Computed values

| compound | symmetry | case | theory | compression modulus [GPa] | expt. |
|---|---|---|---|---|---|
| InN3Sc2 | I4/mmm, #139 | +1.2% uniaxial strain along [001] | DFT (PBEsol) | 193 | - |
| hcp Mg | - | - | DFT (PBEsol) | 38 | bulk modulus 35.6 GPa (experimental value quoted from the AIP Handbook) |
| HK | Fm-3m, #225 | - | DFT (PBEsol) | 15 | bulk modulus 15.6 GPa (powder, high-pressure X-ray diffraction) |
| TiAu2Al | Fm-3m | - | PET-OMAD-S (machine-learned potential) | 143 | - |
| InTe-II | - | at 6 GPa | DFT (PBEsol) | 77 | InTe (6-coordinate, Fm-3m) at ambient pressure: bulk modulus 69.7 GPa |
| ordered NaI0.25Br0.75 | Pm-3m, #221 | - | PET-OMAD-S (machine-learned potential) | 20 | - |
| scheelite O4SrW | I4_1/a, #88 | - | DFT (PBEsol) | 72 | bulk modulus 64 GPa |
| ordered Sc0.5In0.5N | P4/mmm, #123 | - | DFT (PBE) | 178 | - |
| Ru4ScTi3 | Im-3m, #229 | - | DFT (PBEsol) | 215 | - |
| cubic Laves phase Au2Bi | - | at 2 GPa | DFT (PBEsol) | 134 | - |
| Co6TiW | P-6m2, #187 | - | DFT (r2SCAN) | 275 | - |
| β-N3Na | - | - | PET-OMat-S (machine-learned potential) | 24 | N3Na (C2/m): bulk modulus 17.56 GPa (equation of state) |
| beta1-NiZn | P4/mmm, #123 | - | DFT (PBEsol) | 173 | - |
| Si2TaTi | R-3m, #166 | - | DFT (r2SCAN) | 139 | - |
| zircon-type ScPO4 | I41/amd | - | DFT (PBEsol) | 167 | - |
| OSZn2 | P-4m2, #115 | - | DFT (PBEsol) | 103 | - |
| HfN2Nb | P-6m2, #187 | - | PET-OMAD-S (machine-learned potential) | 265 | - |
| antifluorite GeMg2 | Fm-3m, #225 | at 4.5 GPa | DFT (PBE) | 69 | GeMg2 (Fm-3m) at ambient pressure: bulk modulus 54.6 GPa (single crystal, from measured single-crystal elastic constants) |
| Ca2IP | R-3m, #166 | - | DFT (PBEsol) | 37 | - |
| SnPbTe2 | P4/mmm | - | PET-OMAD-S (machine-learned potential) | 43 | - |
| ordered In0.25Al0.75Sb | P-43m, #215 | - | PET-OMAD-S (machine-learned potential) | 49 | - |
| B2 PtSc | Pm-3m, #221 | - | PET-OMAD-S (machine-learned potential) | 137 | - |
| LaS4Y3 | Pm-3m, #221 | - | DFT (PBEsol) | 99 | - |
| HfN4NbTi2 | P-6m2, #187 | - | PET-OMAD-S (machine-learned potential) | 258 | - |